Simulation summary

crystal	symmetry	system	theory	result	experiment
La$_{2}$CuAsS$_{5}$	Ima2, no. 46	-	r2SCAN meta-GGA	formation energy -1.53 eV atom⁻¹	-
CsRbPb$_{2}$STe$_{2}$	Cm, no. 8	sheared by +3.6% between the [001] and [010] axes	r2SCAN meta-GGA	mean nearest-neighbor separation 3.058 angstrom; shortest center-to-vertex distance in the S coordination polyhedron 2.714 angstrom; longest S–neighbour distance in the first coordination sphere 2.718 angstrom	-
wurtzite zinc telluride	-	+4.5% uniaxial strain parallel to [0001]	HSE06 hybrid DFT	theoretical E$_{gap}$ 1.91 eV	ZnTe (P63mc): band gap = 2.3 eV (nanostructure, micro-photoluminescence of single nanowires at room temperature)
Li4Sr3SnSiN6	Cm	-	HSE06 hybrid DFT	theoretical E$_{gap}$ 3.11 eV	-